DFT results

Formula & Symmetry & System & Functional & Remark & Result & measured \\
\hline
HTeY & No. 187 & -3.6% uniaxial strain along [0001], other dimensions held & hybrid DFT (HSE06) & - & calculated smallest direct gap 2.116 eV & - \\
BiCuOSe & No. 129 & +1.5% biaxial strain in the (001) plane & DFT (r2SCAN) & without LO-TO splitting & highest zone-center phonon frequency 399 cm⁻¹ & - \\
Al2Ga2SrY & No. 44 & - & DFT (r2SCAN) & - & volume 21.1 Å³ per atom & - \\
AuGaTi & No. 216 & - & PET-OMat-S (machine-learned potential) & - & volume 18.8 Å³ per atom & - \\
GaHf3Ir6Zn2 & No. 71 & - & DFT (r2SCAN) & - & volume 15.5 Å³ per atom & - \\
vanadium aluminium carbide MAX phase & - & +4.5% uniaxial strain along [1-100] & PET-MAD-S 1.6 (machine-learned potential) & - & volume 12.2 Å³ per atom & - \\
AgBaCdGe2 & No. 119 & - & PET-OMAD-S (machine-learned potential) & - & formation energy -0.39 eV per atom & - \\
GeInS & No. 129 & - & MACE-MPA-0 (machine-learned potential) & - & formation energy -0.07 eV per atom & - \\
F6MgMo & No. 148 & - & DFT (r2SCAN) & doubtful: it relaxed to a cell whose proportions differ from the given one's by over 8% & volume 13.3 Å³ per atom & - \\
CoTi2 & No. 140 & - & BEEF-vdW & - & volume 14.9 Å³ per atom & CoTi2 (Fd-3m): volume = 12.70 Å³/atom (diffraction) \\
NiAs-type SnCu & P63/mmc & +1% biaxial strain in the (0001) plane & hybrid DFT (HSE06) & - & lowest optical phonon at the zone centre (negative if imaginary) 97.32 cm⁻¹ & - \\
CoIrNbRu & No. 47 & at 1.5 GPa & hybrid DFT (HSE06) & - & calculated band gap 0.00 eV & - \\